Computed values

Task: estimate the LDA result for Zn₆HgO₇ [C2/m].
Answer: atomic volume 9.9 Å³ per atom

Q: What does SevenNet-l3i5 (machine-learned potential) give for TaK₂Cl₆ [Fm3̄m]?
A: The atomic volume is 29.5 Å³ per atom.
Experiment gives it a volume of 27.72 Å³/atom (293 K, diffraction).

Task: estimate the LDA result for C15 Cu₂Mg.
Answer: theoretical E_gap 0.00 eV
When it is measured, the band gap is 0 eV (metallic, no gap).

Task: estimate the GGA-PBEsol result for alpha-quartz BeF₂ (under biaxial strain of +1.5% in the (0001) plane, other dimensions fixed).
Answer: static εr 3.5

Task: estimate the LDA result for SnSb [P6/mmm] (at 6 GPa).
Answer: lowest optical phonon frequency at Γ (imaginary shown as negative) 22.76 1/cm

Task: estimate the GGA-PBE result for ZrBa₂Te₄ [I4/mmm] ((001) plane strained biaxially by -1.6%).
Answer: theoretical E_gap 0.00 eV

Q: What does GGA-PBE give for NbLaPb₂O₆ [Pmm2] (ε_[001] = -3%, uniaxial)?
A: The E_strain is 1.748 meV per atom and the uniaxial stress σ (positive in tension) is -0.998 GPa.

Q: What does optB88-vdW give for Sn₃S₅Se [P3m1] (remark: doubtful: it includes the strain energy of another functional's geometry)?
A: The E_f is -0.40 eV atom⁻¹.